HSE06 hybrid DFT gives CaBeCO2F4 (C2) a theoretical smallest valence-to-conduction band separation at the same k-point of 8.72 eV.

Experiment gives YNbO4 (monoclinic fergusonite, C2/c) a band gap of 4.56 eV (powder, 300 K, diffuse reflectance). HSE06 hybrid DFT predicts that YNbO4 (I41/amd) has a theoretical smallest valence-to-conduction band separation at the same k-point of 5.69 eV.

HSE06 hybrid DFT predicts that Sn2PbClF5 (#8) has a theoretical smallest valence-to-conduction band separation at the same k-point of 4.48 eV.

HSE06+D3 gives UO2I2 (#65) a theoretical smallest valence-to-conduction band separation at the same k-point of 2.23 eV, a theoretical Eg^SOC of 1.83 eV, a density ρ of 5.88 g/cm³ and an energy above the convex hull of competing phases of 152 meV atom⁻¹.

HSE06 hybrid DFT gives ZrBa2GeO6 (#166) a theoretical smallest valence-to-conduction band separation at the same k-point of 5.05 eV.

HSE06 hybrid DFT predicts that BaCa2F6 (Immm) has a theoretical smallest valence-to-conduction band separation at the same k-point of 8.95 eV, a density ρ of 3.91 g/cm³ and an energy above the convex hull of competing phases of 51 meV atom⁻¹.

r2SCAN+U predicts that VO2Cl (dioxovanadium(V) chloride) (#46) has a theoretical smallest valence-to-conduction band separation at the same k-point of 1.85 eV.

r2SCAN+rVV10 gives VBr4 (vanadium(IV) bromide) (#65) a theoretical smallest valence-to-conduction band separation at the same k-point of 0.56 eV.

In the lab, WO3 (P21/c) shows a smallest direct gap of 3.5 eV (direct optical gap, photoelectrochemical). r2SCAN meta-GGA gives hexagonal tungstic oxide (#191) a theoretical smallest valence-to-conduction band separation at the same k-point of 1.75 eV.

HSE06 hybrid DFT gives SnHgCs2 (#63) a theoretical smallest valence-to-conduction band separation at the same k-point of 0.70 eV and a density ρ of 5.11 g/cm³.

r2SCAN meta-GGA gives CrScS3 (#62) a theoretical smallest valence-to-conduction band separation at the same k-point of 1.15 eV.

HSE06 hybrid DFT gives WOCl3 (tungsten(V) oxytrichloride) (#113) a theoretical smallest valence-to-conduction band separation at the same k-point of 1.43 eV.

r2SCAN+rVV10 predicts that CoO(OH) (cobalt(III) oxyhydroxide) (#156) (spin polarisation off) has a theoretical smallest valence-to-conduction band separation at the same k-point of 1.86 eV.

HSE06 hybrid DFT gives Au2Cs3Br (#63) a theoretical smallest valence-to-conduction band separation at the same k-point of 1.95 eV.

HSE06 hybrid DFT predicts that ThCaF6 (#225) has a theoretical smallest valence-to-conduction band separation at the same k-point of 9.13 eV and a density ρ of 3.53 g/cm³.

In experiments on CsMgI3 (P63/mmc), the band gap is 4.8 eV (CsNiCl3 type, approximate value). HSE06 hybrid DFT predicts that CsMgI3 (cesium magnesium triiodide) (#194) has a theoretical smallest valence-to-conduction band separation at the same k-point of 4.18 eV.